Calculations on Sn3Si2C (No. 8) with PET-OMAD-S (machine-learned potential) yield a cell volume per atom of 22.3 Å³/atom.
Calculations on 2H-WTe2 (No. 194) (+2.4% biaxial strain parallel to (0001)) with rVV10 yield a cell volume per atom of 27.6 Å³/atom.
Calculations on CsO4Br (I41/amd) with SG4 yield a cell volume per atom of 21.1 Å³/atom. As measured, CsO4Br (I41/amd) has a volume of 20.42 Å³/atom (diffraction).
Calculations on Rb2Cu2HfS4 (No. 21) (-1.5% uniaxial strain parallel to [001]) with DFT (PBEsol) yield a cell volume per atom of 23.1 Å³/atom.